Calculated properties

Task: estimate the MACE-MPA-0 (machine-learned potential) result for CuCr4VS8 [F-43m] (-3% biaxial strain in the (001) plane) (remark: not the ground state).
Answer: E_strain 11.04 meV per atom and average in-plane stress (tensile positive) -3.424 GPa

Task: estimate the PBEsol result for HfMoN2 [P-6m2].
Answer: ΔE_f -1.05 eV atom⁻¹

Q: What does PBEsol give for tetragonal RuTa2W [P4/mmm, tetragonal] (-3% axial strain in the [110] direction)?
A: The volume is 15.9 Å3/atom.

Q: What does LDA give for monoclinic hafnium trichloride (HfCl3) [C2/m, monoclinic]?
A: The DOS(E_F) is 0.737 states/eV per atom.

Q: What does HSE06@PBE give for willemite-II silicon nitride [I-43d, cubic] (under +1.12% shear between [001] and [110])?
A: The calculated E_g^dir is 5.597 eV.
Experimentally, unstrained Si3N4 (cubic spinel, Fd-3m) has a band gap of 4.8 eV (powder, soft X-ray absorption and emission spectroscopy).

Task: estimate the GFN1-xTB (tight binding) result for hcp ruthenium [P63/mmc, hexagonal].
Answer: lowest optical phonon frequency at Γ (imaginary shown as negative) 157.8 1/cm

Task: estimate the r2SCAN result for a nanosheet of Br6SnZn (+2% in-plane biaxial strain).
Answer: conduction band minimum below the vacuum level 5.04 eV

Task: estimate the rev-vdW-DF2 result for AlB5As6 [Pm] (+1% biaxial strain in the (100) plane).
Answer: E_strain 2.569 meV per atom and average in-plane stress (tensile positive) 2.666 GPa

Q: What does PBE give for orthorhombic CuGeO2 [Cmc21, orthorhombic] ((001) biaxial strain, ε = -2%)?
A: The volume is 11.9 Å3/atom.

Q: What does MACE-MPA-0 (machine-learned potential) give for a nanosheet of indium monoselenide (InSe)?
A: The average in-plane Young's modulus of the sheet is 47.32 N/m.

Task: estimate the LDA result for monoclinic Cu2GaInO4 [C2/m, monoclinic].
Answer: calculated E_g^dir 0.667 eV

Task: estimate the PBEsol result for rhombohedral octalithium plumbate (Li8PbO6) [R-3, rhombohedral] (at a pressure of 2.5 GPa).
Answer: electron effective mass 0.70 m_0

Task: estimate the MACE-MPA-0 (machine-learned potential) result for monoclinic Ge6PbSi5 [Cm, monoclinic].
Answer: Voigt–Reuss–Hill shear modulus 32.55 GPa and Hill-averaged Young's modulus 83.70 GPa

Task: estimate the rev-vdW-DF2 result for ZrHf2N4 [R3m].
Answer: direction-averaged hole mass m_h (harmonic mean) 0.632 m_0

Q: What does PBE give for tetragonal zirconium titanate (ZrTiO4) [P-4m2, tetragonal] (at a pressure of 2 GPa) (remark: doubtful)?
A: The electron effective mass is 1.07 m_0.

Task: estimate the PBEsol result for tetragonal CaO6SnTi2 [P4/mmm, tetragonal].
Answer: ΔE_f -2.73 eV atom⁻¹